Calculated properties

SCAN predicts that α-WC has an enthalpy of formation of -0.08 eV per atom. When it is measured, the formation enthalpy is -9.67 kcal/mol (α, 298.15 K).
PBE+D3 gives spinel MnFe$_{2}$O$_{4}$ (remark: D3 may have made this false) a cell volume per atom of 10.6 Å3/atom. In experiments on it, the volume is 10.96 Å³/atom (diffraction).
r²SCANh gives Cr2O3 [R-3c] (on the r2SCAN+U structure) a calculated bandgap of 3.97 eV. In experiments on Cr2O3 (R-3c), the band gap is 3.5 eV (eskolaite).
revTPSS predicts that spinel ZnCo$_{2}$O$_{4}$ has a calculated bandgap of 1.09 eV. As measured, ZnCo2O4 (Fd-3m) has an optical gap of 2.26 eV (film, optical transmission).